Calculated properties

PBE+D3(BJ) gives trigonal Re2S3Te [P3m1] a formation energy of -0.23 eV per atom.
EAM (force field) gives tetragonal NiAg2Cu4 [I4mm] (remark: doubtful: it relaxed to a cell whose proportions differ from the given one's by over 8%) a volume of 13.6 Å³ per atom.
RPBE gives tetragonal TaSbO5 [I4mm] a computed smallest direct gap of 1.997 eV.
SevenNet-l3i5 (machine-learned potential) predicts that cubic VCoSi [F-43m] has a lowest optical phonon at the zone centre (negative if imaginary) of 255.5 cm⁻¹.
rev-vdW-DF2 gives orthorhombic Pb2BiTaO6 [Pmm2] a lattice constant a of 3.941 Å, a lattice constant b of 7.975 Å, a lattice constant c of 5.396 Å, a density of 8.814 g/cm³ and a mean distance to the nearest neighbour of 2.095 Å.
BLYP gives tetragonal CdPbS2 [P-4m2] (constrained to the CdHgS2 lattice) (remark: without LO-TO splitting) a highest zone-center phonon of 286 cm⁻¹.
DFT-PBEsol gives 4H-SiC (under biaxial strain of +3% in the (0001) plane) a lowest optical phonon at the zone centre (negative if imaginary) of 188.4 cm⁻¹ and a mean electronic relative permittivity of 7.369. Measurements on unstrained SiC (4H, P63mc) find an electronic permittivity of 6.78 (along c).
DFT-PBE gives TaCrMoC3 [P3m1] (+2% biaxial strain in the (0001) plane) a lattice constant a of 3.155 Å, a lattice constant c of 7.213 Å, a density of 9.744 g/cm³, a mean distance to the nearest neighbour of 2.160 Å, a shortest distance from Mo to its first shell of neighbours of 2.194 Å and a longest distance from Mo to its first shell of neighbours of 2.219 Å.
PW91 predicts that a 2D slab of Zn2NBr has a computed smallest direct gap of 0.682 eV.
PET-MAD-S 1.6 (machine-learned potential) gives hexagonal MgCd2S3 [P63mc] (under biaxial strain of +2% in the (10-10) plane) an energy relative to the unstrained cell of 4.917 meV/atom and a mean in-plane stress, positive in tension of 1.598 GPa.
PET-MAD-S 1.6 (machine-learned potential) predicts that orthorhombic CsCdI2Br [Pmmm] (remark: without LO-TO splitting) has a highest zone-center phonon of 150 cm⁻¹.
DFT-PBE gives LaCoO3 [Imma] (-4.5% biaxial strain in the (010) plane) a magnetic moment of 0.14 μB per atom. In experiments on LaCoO3 (phase not stated), the saturation moment per atom is 0.14 μB (film, 10 K, epitaxially strained on LSAT(111)).
PBE+D4 predicts that Na3As-type Rb3As [P63/mmc] (+1% biaxial strain in the (0001) plane) (remark: doubtful) has a density of states within about 0.2 eV of the Fermi level of 0.093 states/eV per atom.
DFT-PBE predicts that cubic Ba2TiMoO6 [Fm-3m] (constrained to the Pb2TiMoO6 lattice) has a mean distance to the nearest neighbour of 2.164 Å and a mean distance from the Ba site to its 12 nearest neighbours of 2.828 Å.
SCAN gives marcasite-type RuSb2 (under biaxial strain of +2.4% in the (001) plane) a volume of 21.9 Å³ per atom. As measured, unstrained RuSb2 (Pnnm) has a volume of 21.05 Å³/atom (diffraction).
DFT-PBEsol predicts that Mg2CdWTe6 [Imm2] has a lattice constant a of 8.485 Å, a lattice constant b of 8.734 Å, a lattice constant c of 9.839 Å, a density of 5.058 g/cm³, a mean distance to the nearest neighbour of 2.675 Å and a shortest distance from W to another atom of 2.614 Å.
DFT-PBEsol gives hexagonal TiO2 [P6222] a volume of 19.7 Å³ per atom. As measured, TiO2 (P42/mnm) has a volume of 10.39 Å³/atom (diffraction).
DFT-HSE06 gives a 2D slab of Bi4S3Te3 (isotropic in-plane strain of +0.8%) an ionization energy of 5.87 eV.
DFT-PBEsol gives face-centered cubic Pt a bulk modulus of 290 GPa. Measurements on it find a bulk modulus of 277 GPa (298 K).
DFT-PBE predicts that a sheet of ScCl3 (on the lattice of FeCl3) has an electron effective mass of 1.71 electron masses.
MACE-MPA-0 (machine-learned potential) predicts that AuCu3-type LaPd3 has a volume of 19.2 Å³ per atom. As measured, it has a volume of 18.85 Å³/atom (diffraction).
PBE+D3 gives trigonal Al4Se3S [P3m1] a volume of 24.4 Å³ per atom.
DFT-r2SCAN gives trigonal ScInN2 [P3m1] (under biaxial strain of -1% in the (0001) plane) an energy relative to the unstrained cell of 2.094 meV/atom and a mean in-plane stress, positive in tension of -2.284 GPa.
DFT-PBEsol gives beta-BiPd a lattice constant a of 8.765 Å, a lattice constant b of 7.196 Å, a lattice constant c of 10.59 Å, a density of 12.54 g/cm³, a mean distance to the nearest neighbour of 2.850 Å and a shortest distance from Bi to its first shell of neighbours of 2.845 Å. In experiments on BiPd (Cmc21), a = 8.707, b = 7.203, c = 10.662 Å (diffraction, on the paper's own axes). In experiments on BiPd (sobolevskite, P63/mmc), the density is 11.88 g/cm³ (X-ray density).
DFT-PBE gives hexagonal Pr2CrSbAs [P63/mmc] a lattice constant a of 4.482 Å and a lattice constant c of 15.44 Å.
DFT-r2SCAN predicts that tetragonal CdCoF4 [I41/a] has a magnetic moment of 0.00 μB per atom.
DFT-PBEsol predicts that tetragonal FePt2Ni9 [P4/mmm] (uniaxially strained by +2% along [001], zero transverse strain) has a magnetic moment of 0.79 μB per atom.
DFT-r2SCAN gives rhombohedral LiCa3MgB3N6 [R-3m] (remark: without LO-TO splitting) a highest zone-center phonon of 1791 cm⁻¹.
DFT-PBEsol gives rutile SnO2 (under biaxial strain of +3.6% in the (001) plane) a strain normal to the (001) plane of -2.189 %.
DFT-PBE predicts that a 2D slab of SnPtSe4 (remark: doubtful) has an electron effective mass of 0.45 electron masses.
GW (G0W0@PBE) predicts that hexagonal NaSnP [P63mc] (under biaxial strain of +1% in the (10-10) plane) has a computed band gap of 0.94 eV. In the lab, unstrained NaSnP (P63mc) shows an optical gap of 0.95 eV (from a Tauc plot for an indirect gap, at an unstated temperature, by diffuse reflectance).
vdW-DF-cx predicts that trigonal YLuO3 [P3m1] (P3m1 site ordering, fraction of unlike pairs = 17%) (remark: doubtful: it includes the strain energy of another functional's geometry) has a formation energy of -3.85 eV per atom.